First-principles data

compound & space group & system & theory & remark & result & experimental value \\
\hline
TiRuNi2Si8 & P2/m & - & GGA-PBEsol & - & average volume per atom 14.1 Å³/atom & - \\
tetragonal MgLa$_2$O$_4$ & I4/mmm, No. 139 & -0.8% (001) biaxial strain & GGA-PBE & - & total energy per atom referenced to zero strain 1.356 meV per atom; average in-plane stress (σ$_{xx}$ + σ$_{yy}$)/2 (tensile > 0) -2.034 GPa & - \\
trigonal SrMn$_2$As$_2$ & P$\bar{3}$m1, No. 164 & (0001) biaxial strain, ε$_∥$ = +2%, ε$_⊥$ = 0 & GGA-PBEsol & not the ground state & theoretical electronic band gap 0.00 eV & - \\
monoclinic In$_2$GaAl$_3$N$_6$ & Cm, No. 8 & - & PET-OMat-S (machine-learned potential) & - & bulk modulus B$_0$ 159 GPa & - \\
rhombohedral EuZnS$_2$ & R$\bar{3}$m, No. 166 & - & MACE-MPA-0 (machine-learned potential) & - & average volume per atom 21.0 Å³/atom & - \\
tetragonal ordered Ba$_{0.5}$Sr$_{0.5}$TiO$_3$ & P4/mmm, No. 123 & - & GGA-PBE & - & theoretical E$_g$^dir 2.046 eV & Ba0.5Sr0.5TiO3 (alloy, Pm-3m): smallest direct gap 3.96 eV (film, optical transmittance) \\
ZrTiPd2Si4 & Pm & +4.5% shear strain between [010] and [001] & GGA-PBEsol & - & mean nearest-neighbour distance 2.467 Å; shortest Pd nearest-neighbour distance 2.467 Å; longest Pd bond length in the first coordination shell 2.832 Å & - \\
tetragonal Pb$_2$CdSn$_3$Te$_6$ & P4/mmm, No. 123 & +1% strain along the [110] axis, no transverse cell relaxation & GGA-PBE & - & total energy per atom referenced to zero strain 1.038 meV per atom; longitudinal stress in uniaxial tension (+) or compression (−) 0.973 GPa & - \\
Cd2SeTe & Pmn21 & +4.5% shear strain between [001] and [100] & GGA-PBEsol & - & total energy per atom referenced to zero strain 2.359 meV per atom; shearing stress (τ) 0.537 GPa & - \\
monoclinic InAl$_5$P$_6$ & Cm, No. 8 & - & GW (G0W0@PBE) & - & theoretical E$_g$^dir 2.684 eV & - \\
ordered Sn$_{0.5}$Ge$_{0.5}$STe$_{0.5}$Se$_{0.5}$ & - & 2D sheet, +3% in-plane uniaxial strain perpendicular to the shortest lattice vector & PBE+rVV10L & - & density of electronic states g(E) within roughly 0.2 eV on either side of the Fermi level 0.266 states/eV per atom & - \\
ScCu3In2O6 & C2/m & +1.6% biaxial strain in the (001) plane & PET-OMat-S (machine-learned potential) & - & total energy per atom referenced to zero strain 3.841 meV per atom; average in-plane stress (σ$_{xx}$ + σ$_{yy}$)/2 (tensile > 0) 2.712 GPa & - \\
Tl2Te5 & I4/m & - & PET-OMAD-S (machine-learned potential) & - & average volume per atom 33.9 Å³/atom & - \\
tetragonal Au$_2$InSn & P4mm, No. 99 & at 4 GPa & GGA-PBEsol & - & a-axis length 3.895 Å; c-axis length 5.451 Å; ρ 12.60 g cm⁻³; mean nearest-neighbour distance 2.721 Å; mean bond length between the Au site and its 10 nearest neighbours 3.049 Å & - \\
trigonal ordered Hg$_{0.25}$Zn$_{0.75}$S$_{0.875}$Se$_{0.125}$ & P3m1, No. 156 & +2% (11$\bar{2}$0) biaxial strain & GGA-PBE & - & ε$_⊥$ (normal to the (11$\bar{2}$0) plane) -1.634 % & - \\
calcite calcium carbonate & R$\bar{3}$c, No. 167 & at 2 GPa & GGA-PBEsol & - & theoretical electronic band gap 5.03 eV & - \\
low cristobalite (silicon dioxide) & - & -1.5% strain along the [001] axis, no transverse cell relaxation & GGA-PBE & - & mean nearest-neighbour distance 1.625 Å; shortest Si nearest-neighbour distance 1.625 Å; longest Si bond length in the first coordination shell 1.625 Å & - \\
trigonal B$_2$NP & P$\bar{3}$m1, No. 164 & - & vdW-DF-C09 & - & density of electronic states g(E) within roughly 0.2 eV on either side of the Fermi level 0.097 states/eV per atom & - \\
gallium monosulfide (GaS) & - & 2D sheet, in the GaSe lattice & r²SCAN & - & ionization potential 6.23 eV & - \\
cubic AlAg & Pm$\bar{3}$m, No. 221 & - & GGA-PBE & - & average volume per atom 16.9 Å³/atom & AlAg (R-3m): volume 17.18 Å³/atom (diffraction) \\
Ga4P2AsSb & I-4 & -0.8% biaxial strain in the (110) plane & GFN1-xTB (tight binding) & - & total energy per atom referenced to zero strain 1.174 meV per atom; average in-plane stress (σ$_{xx}$ + σ$_{yy}$)/2 (tensile > 0) -0.985 GPa & - \\
YRe2SiC & Cmcm & -2% biaxial strain in the (001) plane & GGA-PBE & - & longest Si bond length in the first coordination shell 2.486 Å; ε$_⊥$ (normal to the (001) plane) 1.955 % & - \\
monoclinic ordered WS$_{1.25}$Te$_{0.75}$ & Cm, No. 8 & -3.6% (100) biaxial strain & PBE+D3(BJ) & - & longest W bond length in the first coordination shell 2.723 Å; ε$_⊥$ (normal to the (100) plane) 1.514 % & - \\
hexagonal LuNi$_5$ & P6/mmm, No. 191 & (11$\bar{2}$0) biaxial strain, ε$_∥$ = +2.4%, ε$_⊥$ = 0 & WC & - & magnetization M 0.26 μB per atom & - \\
BaLaZr2O6 & Fm-3m & - & DFT-LDA & without LO-TO splitting & top zone-centre optical mode 812 1/cm & - \\
CeZn5 & P6/mmm & +2.4% biaxial strain in the (11-20) plane & GGA-PBEsol & - & average volume per atom 17.2 Å³/atom & unstrained CeZn5 (P6/mmm): volume 18.21 Å³/atom (diffraction) \\
face-centered cubic iridium & - & at 10 GPa & r²SCAN & - & average volume per atom 14.0 Å³/atom & Ir (Fm-3m) at ambient pressure: volume 14.15 Å³/atom (diffraction) \\
trigonal ordered CuGa$_{0.5}$Al$_{0.5}$O$_2$ & P$\bar{3}$m1, No. 164 & - & GGA-PBEsol & - & conduction-band effective mass 0.54 m₀ & - \\
hexagonal In$_2$PI & P$\bar{6}$m2, No. 187 & - & rev-vdW-DF2 & - & harmonic mean of the directional hole effective masses 5.069 m₀ & - \\
6H-zinc(II) sulfide & P6$_3$mc, No. 186 & relaxed from P63mc polymorph 2 & PET-MAD-S 1.6 (machine-learned potential) & - & average volume per atom 19.6 Å³/atom & ZnS (4-layer polytype, P63mc): volume 19.81 Å³/atom (diffraction) \\
orthorhombic Fe$_2$RuPd & Pmmm, No. 47 & - & r²SCAN & - & magnetization M 1.40 μB per atom & - \\
tetragonal ordered CaZr$_{0.5}$Ti$_{0.5}$O$_3$ & P4/mmm, No. 123 & - & SevenNet-l3i5 (machine-learned potential) & - & ΔE$_f$ -3.05 eV atom⁻¹ & - \\